Bi1 Cd2 P1 Rb2 [P4mm] was studied in DFT (r2SCAN), where its volume equals 32 Å³ per atom.
Hg2 S2 Sn1 Te1 [I4/mmm] was studied in PET-MAD-S 1.6 (machine-learned potential), where its volume equals 25 Å³ per atom.
Within SevenNet-0+D3(BJ) (machine-learned potential), SiO2 [P21/c] (-1% biaxial strain in the (001) plane) (remark: doubtful) is found to have a volume of 15 Å³ per atom. Experiment gives unstrained SiO2 (P3221) a volume of 12.55 Å³/atom (diffraction).
Within DFT-LDA, Cu3 S4 Zn1 [P-43m] is found to have a volume of 17 Å³ per atom.